First-principles data

Compound	Space group	Method	Remark	Result	expt.
Bi₂CoHf₆	P6̄2m, hexagonal	r²SCAN	metallic, and in good metals electrons carry most of the heat	electronic heat conductivity λe at 300 K by the Wiedemann–Franz–Lorenz law 9.1 W/(m·K); ratio of bulk to shear moduli (K/G) 1.83; compressional wave velocity 3.95 km/s; transverse sound velocity 2.22 km/s; mean sound speed 2.47 km/s; θ_Debye 266 K; minimum lattice thermal conductivity 0.61 W/(m·K)	-
Ni₃La₂Si₂	P2₁/c, monoclinic	r²SCAN	metallic, and in good metals electrons carry most of the heat	electronic thermal conductivity at 300 K from the Wiedemann–Franz law (PBEsol) 4.4 W/(m·K); ratio of bulk to shear moduli (K/G) 3.40; compressional wave velocity 4.53 km/s; transverse sound velocity 2.08 km/s; mean sound speed 2.34 km/s; θ_Debye 264 K; minimum lattice thermal conductivity 0.69 W/(m·K)	-
Y₃LaSe₄	P6₃/mmc, hexagonal	r²SCAN+rVV10	metallic, and in good metals electrons carry most of the heat	charge-carrier thermal conductivity LσT at 300 K calculated with r²SCAN 11 W/(m·K); ratio of bulk to shear moduli (K/G) 2.16; compressional wave velocity 4.68 km/s; transverse sound velocity 2.51 km/s; mean sound speed 2.80 km/s; θ_Debye 286 K; minimum lattice thermal conductivity 0.63 W/(m·K)	-
Pt₂MgSc₂	Immm, orthorhombic	r²SCAN	metallic, and in good metals electrons carry most of the heat	electronic heat conductivity λe at 300 K by the Wiedemann–Franz–Lorenz law 22 W/(m·K); ratio of bulk to shear moduli (K/G) 2.94; compressional wave velocity 4.42 km/s; transverse sound velocity 2.14 km/s; mean sound speed 2.41 km/s; θ_Debye 269 K; minimum lattice thermal conductivity 0.68 W/(m·K)	-
Ho2Au2In	P4/mbm	r²SCAN	metallic, and in good metals electrons carry most of the heat	electronic heat conductivity λe at 300 K by the Wiedemann–Franz–Lorenz law 17 W/(m·K); ratio of bulk to shear moduli (K/G) 2.54; compressional wave velocity 3.42 km/s; transverse sound velocity 1.74 km/s; mean sound speed 1.95 km/s; θ_Debye 204 K; minimum lattice thermal conductivity 0.48 W/(m·K)	-
CdZr	P4/nmm, tetragonal	r²SCAN	metallic, and in good metals electrons carry most of the heat	electronic heat conductivity λe at 300 K by the Wiedemann–Franz–Lorenz law 24 W/(m·K); ratio of bulk to shear moduli (K/G) 2.57; compressional wave velocity 4.13 km/s; transverse sound velocity 2.09 km/s; mean sound speed 2.34 km/s; θ_Debye 249 K; minimum lattice thermal conductivity 0.59 W/(m·K)	-
Nb₃SnS₆	P6₃22, hexagonal	r²SCAN	metallic, and in good metals electrons carry most of the heat	electronic heat conductivity λe at 300 K by the Wiedemann–Franz–Lorenz law 9.8 W/(m·K); ratio of bulk to shear moduli (K/G) 1.45; compressional wave velocity 5.17 km/s; transverse sound velocity 3.10 km/s; mean sound speed 3.43 km/s; θ_Debye 368 K; minimum lattice thermal conductivity 0.82 W/(m·K)	-
Ti₄C₃N	Pm3̄m, cubic	r²SCAN	metallic, and in good metals electrons carry most of the heat	electronic heat conductivity λe at 300 K by the Wiedemann–Franz–Lorenz law 48 W/(m·K); ratio of bulk to shear moduli (K/G) 1.30; compressional wave velocity 10.5 km/s; transverse sound velocity 6.46 km/s; mean sound speed 7.13 km/s; θ_Debye 987 K; minimum lattice thermal conductivity 2.8 W/(m·K)	-
Hf2NiAl3	R-3m	r²SCAN	metallic, and in good metals electrons carry most of the heat	electronic heat conductivity λe at 300 K by the Wiedemann–Franz–Lorenz law 26 W/(m·K); ratio of bulk to shear moduli (K/G) 1.35; compressional wave velocity 5.72 km/s; transverse sound velocity 3.50 km/s; mean sound speed 3.86 km/s; θ_Debye 455 K; minimum lattice thermal conductivity 1.1 W/(m·K)	-
RhLaSi₂	Cmcm, orthorhombic	r²SCAN	metallic, and in good metals electrons carry most of the heat	electronic heat conductivity λe at 300 K by the Wiedemann–Franz–Lorenz law 20 W/(m·K); ratio of bulk to shear moduli (K/G) 2.35; compressional wave velocity 5.43 km/s; transverse sound velocity 2.83 km/s; mean sound speed 3.17 km/s; θ_Debye 351 K; minimum lattice thermal conductivity 0.86 W/(m·K)	-
PdBaGe₂	R3̄m, rhombohedral	r²SCAN	metallic, and in good metals electrons carry most of the heat	electronic heat conductivity λe at 300 K by the Wiedemann–Franz–Lorenz law 19 W/(m·K); ratio of bulk to shear moduli (K/G) 2.96; compressional wave velocity 3.80 km/s; transverse sound velocity 1.83 km/s; mean sound speed 2.06 km/s; θ_Debye 213 K; minimum lattice thermal conductivity 0.50 W/(m·K)	-
ZnCuBa₂	P6₃/mmc, hexagonal	r²SCAN+rVV10	metallic, and in good metals electrons carry most of the heat	charge-carrier thermal conductivity LσT at 300 K calculated with r²SCAN 15 W/(m·K); ratio of bulk to shear moduli (K/G) 3.14; compressional wave velocity 2.10 km/s; transverse sound velocity 0.99 km/s; mean sound speed 1.12 km/s; θ_Debye 101 K; minimum lattice thermal conductivity 0.21 W/(m·K)	-
Pt₃Ni	P4/mmm, tetragonal	r²SCAN	metallic, and in good metals electrons carry most of the heat	electronic thermal conductivity at 300 K from the Wiedemann–Franz law (PBEsol) 95 W/(m·K); ratio of bulk to shear moduli (K/G) 2.68; compressional wave velocity 4.50 km/s; transverse sound velocity 2.25 km/s; mean sound speed 2.52 km/s; θ_Debye 310 K; minimum lattice thermal conductivity 0.85 W/(m·K)	-
Al₃GaCu₂	P4̄m2, tetragonal	r²SCAN	metallic, and in good metals electrons carry most of the heat	electronic heat conductivity λe at 300 K by the Wiedemann–Franz–Lorenz law 150 W/(m·K); ratio of bulk to shear moduli (K/G) 1.82; compressional wave velocity 6.10 km/s; transverse sound velocity 3.43 km/s; mean sound speed 3.82 km/s; θ_Debye 454 K; minimum lattice thermal conductivity 1.2 W/(m·K)	-
Au₃Sc	Pmmn, orthorhombic	r²SCAN	metallic, and in good metals electrons carry most of the heat	electronic heat conductivity λe at 300 K by the Wiedemann–Franz–Lorenz law 51 W/(m·K); ratio of bulk to shear moduli (K/G) 3.34; compressional wave velocity 3.58 km/s; transverse sound velocity 1.66 km/s; mean sound speed 1.86 km/s; θ_Debye 212 K; minimum lattice thermal conductivity 0.56 W/(m·K)	-
cubic Laves phase LaAl2	Fd-3m	r²SCAN	metallic, and in good metals electrons carry most of the heat	electronic heat conductivity λe at 300 K by the Wiedemann–Franz–Lorenz law 15 W/(m·K); ratio of bulk to shear moduli (K/G) 1.45; compressional wave velocity 5.32 km/s; transverse sound velocity 3.19 km/s; mean sound speed 3.53 km/s; θ_Debye 372 K; minimum lattice thermal conductivity 0.82 W/(m·K)	Debye temperature 352 K (calorimetric, low-temperature heat capacity)
Ir₄Ca₃Si₄	I4̄3m, cubic	r²SCAN	metallic, and in good metals electrons carry most of the heat	electronic thermal conductivity at 300 K from the Wiedemann–Franz law (PBEsol+SOC) 5.1 W/(m·K); ratio of bulk to shear moduli (K/G) 2.43; compressional wave velocity 5.25 km/s; transverse sound velocity 2.71 km/s; mean sound speed 3.03 km/s; θ_Debye 340 K; minimum lattice thermal conductivity 0.85 W/(m·K)	-
Ga₃Ir₂Ti₃	P6̄2m, hexagonal	r²SCAN	metallic, and in good metals electrons carry most of the heat	electronic heat conductivity λe at 300 K by the Wiedemann–Franz–Lorenz law 8.6 W/(m·K); ratio of bulk to shear moduli (K/G) 2.13; compressional wave velocity 5.22 km/s; transverse sound velocity 2.80 km/s; mean sound speed 3.13 km/s; θ_Debye 372 K; minimum lattice thermal conductivity 0.96 W/(m·K)	-
SrAuSi3	I4mm	r²SCAN	metallic, and in good metals electrons carry most of the heat	electronic heat conductivity λe at 300 K by the Wiedemann–Franz–Lorenz law 32 W/(m·K); ratio of bulk to shear moduli (K/G) 1.93; compressional wave velocity 4.90 km/s; transverse sound velocity 2.71 km/s; mean sound speed 3.02 km/s; θ_Debye 335 K; minimum lattice thermal conductivity 0.80 W/(m·K)	Debye temperature 410 K (BaNiSn3 type, polycrystal, calorimetric, specific heat)
Ni₄Mn	Immm, orthorhombic	r²SCAN	metallic, and in good metals electrons carry most of the heat	electronic thermal conductivity at 300 K from the Wiedemann–Franz law (PBEsol) 28 W/(m·K); ratio of bulk to shear moduli (K/G) 2.09; compressional wave velocity 5.98 km/s; transverse sound velocity 3.23 km/s; mean sound speed 3.61 km/s; θ_Debye 481 K; minimum lattice thermal conductivity 1.4 W/(m·K)	-
RhEuSi₃	I4mm, tetragonal	r²SCAN	metallic, and in good metals electrons carry most of the heat	electronic thermal conductivity at 300 K from the Wiedemann–Franz law (PBEsol) 29 W/(m·K); ratio of bulk to shear moduli (K/G) 1.91; compressional wave velocity 5.47 km/s; transverse sound velocity 3.04 km/s; mean sound speed 3.39 km/s; θ_Debye 389 K; minimum lattice thermal conductivity 0.96 W/(m·K)	-
MgZr3NiIr2Al2	Amm2	r²SCAN	metallic, and in good metals electrons carry most of the heat	electronic heat conductivity λe at 300 K by the Wiedemann–Franz–Lorenz law 14 W/(m·K); ratio of bulk to shear moduli (K/G) 2.55; compressional wave velocity 5.15 km/s; transverse sound velocity 2.61 km/s; mean sound speed 2.93 km/s; θ_Debye 338 K; minimum lattice thermal conductivity 0.87 W/(m·K)	-
AlCoFe₂	Immm, orthorhombic	r²SCAN	metallic, and in good metals electrons carry most of the heat	electronic thermal conductivity at 300 K from the Wiedemann–Franz law (PBEsol) 67 W/(m·K); ratio of bulk to shear moduli (K/G) 1.68; compressional wave velocity 6.39 km/s; transverse sound velocity 3.68 km/s; mean sound speed 4.09 km/s; θ_Debye 534 K; minimum lattice thermal conductivity 1.5 W/(m·K)	-
CuNiY₂C	P4/mmm, tetragonal	r²SCAN	metallic, and in good metals electrons carry most of the heat	electronic heat conductivity λe at 300 K by the Wiedemann–Franz–Lorenz law 31 W/(m·K); ratio of bulk to shear moduli (K/G) 2.08; compressional wave velocity 5.52 km/s; transverse sound velocity 2.99 km/s; mean sound speed 3.34 km/s; θ_Debye 382 K; minimum lattice thermal conductivity 0.94 W/(m·K)	-
AlGa₂Ta	I4̄m2, tetragonal	r²SCAN	metallic, and in good metals electrons carry most of the heat	electronic heat conductivity λe at 300 K by the Wiedemann–Franz–Lorenz law 27 W/(m·K); ratio of bulk to shear moduli (K/G) 1.39; compressional wave velocity 5.55 km/s; transverse sound velocity 3.36 km/s; mean sound speed 3.71 km/s; θ_Debye 443 K; minimum lattice thermal conductivity 1.1 W/(m·K)	-
Pt₂RuSc₃	P4/mmm, tetragonal	r²SCAN	metallic, and in good metals electrons carry most of the heat	electronic heat conductivity λe at 300 K by the Wiedemann–Franz–Lorenz law 93 W/(m·K); ratio of bulk to shear moduli (K/G) 2.39; compressional wave velocity 4.88 km/s; transverse sound velocity 2.53 km/s; mean sound speed 2.83 km/s; θ_Debye 327 K; minimum lattice thermal conductivity 0.83 W/(m·K)	-
Zr₂CrS₄	C2/m, monoclinic	r²SCAN	metallic, and in good metals electrons carry most of the heat	electronic thermal conductivity at 300 K from the Wiedemann–Franz law (PBEsol) 5.2 W/(m·K); ratio of bulk to shear moduli (K/G) 1.48; compressional wave velocity 5.42 km/s; transverse sound velocity 3.23 km/s; mean sound speed 3.58 km/s; θ_Debye 397 K; minimum lattice thermal conductivity 0.92 W/(m·K)	-
Sc3S4	Cmmm	r²SCAN	metallic, and in good metals electrons carry most of the heat	electronic heat conductivity λe at 300 K by the Wiedemann–Franz–Lorenz law 32 W/(m·K); ratio of bulk to shear moduli (K/G) 1.41; compressional wave velocity 6.95 km/s; transverse sound velocity 4.19 km/s; mean sound speed 4.64 km/s; θ_Debye 509 K; minimum lattice thermal conductivity 1.2 W/(m·K)	-
ZnPd₇	Fm3̄m, cubic	r²SCAN	metallic, and in good metals electrons carry most of the heat	electronic heat conductivity λe at 300 K by the Wiedemann–Franz–Lorenz law 69 W/(m·K); ratio of bulk to shear moduli (K/G) 3.51; compressional wave velocity 4.64 km/s; transverse sound velocity 2.11 km/s; mean sound speed 2.38 km/s; θ_Debye 289 K; minimum lattice thermal conductivity 0.82 W/(m·K)	-
Nb₂TaGe₆	C222, orthorhombic	r²SCAN	metallic, and in good metals electrons carry most of the heat	electronic heat conductivity λe at 300 K by the Wiedemann–Franz–Lorenz law 14 W/(m·K); ratio of bulk to shear moduli (K/G) 1.35; compressional wave velocity 5.85 km/s; transverse sound velocity 3.57 km/s; mean sound speed 3.95 km/s; θ_Debye 465 K; minimum lattice thermal conductivity 1.1 W/(m·K)	-
InZn₂Ti₃	P4/mmm, tetragonal	r²SCAN	metallic, and in good metals electrons carry most of the heat	electronic heat conductivity λe at 300 K by the Wiedemann–Franz–Lorenz law 21 W/(m·K); ratio of bulk to shear moduli (K/G) 1.63; compressional wave velocity 5.54 km/s; transverse sound velocity 3.22 km/s; mean sound speed 3.57 km/s; θ_Debye 416 K; minimum lattice thermal conductivity 1.0 W/(m·K)	-
ZnSrBa₂	P4/mmm, tetragonal	r²SCAN	metallic, and in good metals electrons carry most of the heat	electronic heat conductivity λe at 300 K by the Wiedemann–Franz–Lorenz law 14 W/(m·K); ratio of bulk to shear moduli (K/G) 1.55; compressional wave velocity 2.68 km/s; transverse sound velocity 1.58 km/s; mean sound speed 1.75 km/s; θ_Debye 144 K; minimum lattice thermal conductivity 0.25 W/(m·K)	-